DFT results

Task: estimate the MACE-MPA-0 (machine-learned potential) result for NiCoSi₂ in P4/mmm, No. 123.
Answer: volume per atom 10.8 Å³ per atom

Task: estimate the PET-MAD-S 1.6 (machine-learned potential) result for RuNbN₂ in P4/mmm, No. 123 (at 9 GPa).
Answer: volume per atom 10.0 Å³ per atom

Task: estimate the MACE-MPA-0 (machine-learned potential) result for Mn₂Rh₂SbPb₃ in Pm, No. 6.
Answer: volume per atom 22.3 Å³ per atom

Q: What does DFT (LDA) give for Sn2GeSi5 in Pm (+3% biaxial strain in the (100) plane)?
A: The volume per atom is 24.2 Å³ per atom.

Q: What does DFT-PBEsol give for Li2SrNb2O7 in Cmcm?
A: The volume per atom is 11.6 Å³ per atom.
Experimentally, it has a volume of 11.74 Å³/atom (diffraction).

Q: What does DFT-PBEsol give for SrSiSb in R3, No. 146 (at 0.5 GPa)?
A: The volume per atom is 28.7 Å³ per atom.

Q: What does SCAN give for TiO₂-II in Pbcn, No. 60?
A: The volume per atom is 10.2 Å³ per atom.
Experimentally, TiO2 (P42/mnm) has a volume of 10.41 Å³/atom (diffraction).

Task: estimate the DFT-PBEsol result for Hg₆Sn₂Se₇Te in Pm, No. 6.
Answer: volume per atom 24.1 Å³ per atom

Task: estimate the PET-MAD-S 1.6 (machine-learned potential) result for SnCSi in Cm, No. 8.
Answer: volume per atom 17.8 Å³ per atom

Q: What does DFT-PBE give for ZrSiO4 in P2/c?
A: The volume per atom is 11.5 Å³ per atom.
When ZrSiO4 (I41/amd) is measured, the volume is 10.90 Å³/atom (diffraction).

Task: estimate the PET-OMat-S (machine-learned potential) result for Laves phase CsBi₂ in Fd3̄m, No. 227.
Answer: volume per atom 39.6 Å³ per atom

Q: What does DFT-PBEsol give for ordered MgSe₀.₅Te₀.₅ in R3m, No. 160?
A: The volume per atom is 29.6 Å³ per atom.